{"compound": "HfZrSe4", "space_group": "I-4m2", "method": "AM05", "cell volume per atom [Å3/atom]": 25.7}
{"compound": "LaLuO3", "space_group": "Pnma", "method": "CHGNet 0.3.0 (machine-learned potential)", "cell volume per atom [Å3/atom]": 14.7}
{"compound": "BiAuTe2O8", "space_group": "P2", "method": "SevenNet-0 (machine-learned potential)", "remark": "doubtful: it relaxed to a cell whose proportions differ from the given one's by over 8%", "cell volume per atom [Å3/atom]": 14.5}
{"compound": "TiSiN", "space_group": "I4_1md", "system": "+1.6% (001) biaxial strain", "method": "r2SCAN", "density of states N(E) averaged over approximately EF ± 0.2 eV [states/eV per atom]": 0.245, "spin polarization near EF [%]": 35.78, "largest on-site spin moment [μ_B]": 0.748, "strain energy per atom [meV per atom]": 4.890, "mean biaxial stress (tension positive) [GPa]": 4.253}
{"compound": "WTi3O8", "space_group": "P1", "method": "PBE", "magnetic moment [μB per atom]": 0.15}
{"compound": "NbRuO4", "space_group": "P2_1/c", "method": "SevenNet-0 (machine-learned potential)", "lowest zone-center optical phonon frequency (negative if imaginary) [cm^-1]": -89.94}
{"compound": "rutile ZnF2", "method": "r2SCAN", "cell volume per atom [Å3/atom]": 11.6, "measured": "volume 11.56 Å³/atom (diffraction)"}
{"compound": "Pd2Fe3", "space_group": "I4/mmm", "method": "LDA (VWN)", "density of states N(E) averaged over approximately EF ± 0.2 eV [states/eV per atom]": 0.828, "spin polarization near EF [%]": -62.45, "largest on-site spin moment [μ_B]": 2.832}
{"compound": "Sn4SSe2Te", "space_group": "Cm", "method": "PET-OMat-S (machine-learned potential)", "bulk elastic modulus [GPa]": 29}
{"compound": "In4SbAs3", "space_group": "P-43m", "method": "PBEsol", "remark": "doubtful: the k-mesh, or the interpolation on it, may be too coarse", "estimated Vickers hardness (empirical correlation) [GPa]": 2.504, "polycrystalline longitudinal sound velocity [km/s]": 3.627, "transverse elastic wave velocity in the polycrystal [km/s]": 1.719, "θD from the mean sound velocity [K]": 185.7}
{"compound": "CrVSe4", "space_group": "Cmmm", "system": "at 5 GPa", "method": "LDA", "cell volume per atom [Å3/atom]": 18.0}
{"compound": "Al3B5N8", "space_group": "Pm", "method": "r2SCAN+rVV10", "computed band gap [eV]": 2.57}
{"compound": "Cd2MgZnS4", "space_group": "P2221", "method": "MACE-MPA-0 (machine-learned potential)", "G_Hill [GPa]": 19.56, "polycrystalline Young's modulus (Hill) [GPa]": 52.53}
{"compound": "SnSiO4", "space_group": "P2", "system": "4.5 GPa", "method": "PBEsol", "cell volume per atom [Å3/atom]": 12.4}
{"compound": "alpha-Ti", "space_group": "P6_3/mmc", "method": "PBEsol", "remark": "without LO-TO splitting", "highest-frequency Γ mode without LO–TO splitting [cm^-1]": 193}
{"compound": "ilmenite-type NbNaO3", "method": "HSE06@PBE", "computed band gap [eV]": 6.13, "measured": "NbNaO3 (Pbcm): band gap 3.4 eV (approximate typical value)"}
{"compound": "CoRuSi2", "space_group": "P4/mmm", "system": "6 GPa", "method": "PBEsol", "computed band gap [eV]": 0.00}
{"compound": "NbSiC2", "space_group": "P3m1", "system": "+1.5% [1-100] uniaxial strain, lateral dimensions fixed", "method": "PBEsol", "mean NN distance [angstrom]": 1.969, "shortest Nb nearest-neighbour distance [angstrom]": 2.020, "maximum first-shell bond length around niobium [angstrom]": 2.177}
{"compound": "GeSnS3Se", "space_group": "P3m1", "method": "PET-MAD-S 1.6+D3(BJ) (machine-learned potential)", "formation enthalpy [eV per atom]": -0.39}
{"compound": "AlCuGd", "space_group": "P6_3/mmc", "method": "PET-OMat-S (machine-learned potential)", "remark": "without LO-TO splitting", "highest-frequency Γ mode without LO–TO splitting [cm^-1]": 275}
{"compound": "MoS2", "system": "2D form", "method": "HSE06", "computed smallest direct gap [eV]": 2.155}
{"compound": "CdZn3Te4", "space_group": "P-4m2", "method": "PBEsol", "a [angstrom]": 4.358, "unit-cell parameter c [angstrom]": 12.40, "crystallographic density Dx [g cm⁻³]": 5.775, "mean NN distance [angstrom]": 2.655}
{"compound": "CuSbS2", "space_group": "R3m", "system": "4 GPa", "method": "r2SCAN", "a [angstrom]": 3.579, "unit-cell parameter c [angstrom]": 22.09, "crystallographic density Dx [g cm⁻³]": 5.070, "mean NN distance [angstrom]": 2.315, "shortest Sb nearest-neighbour distance [angstrom]": 2.688, "maximum first-shell bond length around antimony [angstrom]": 2.746, "measured": "CuSbS2 (chalcostibite, Pnma) at ambient pressure: density 4.95 g/cm³ (natural mineral)"}
{"compound": "VCrP2", "space_group": "P-3m1", "system": "with the lattice vectors of CrVAs2", "method": "PBE", "density of states N(E) averaged over approximately EF ± 0.2 eV [states/eV per atom]": 0.605, "⟨vF⟩ [10⁵ m/s]": 2.902, "spin polarization near EF [%]": 26.84, "largest on-site spin moment [μ_B]": 3.120}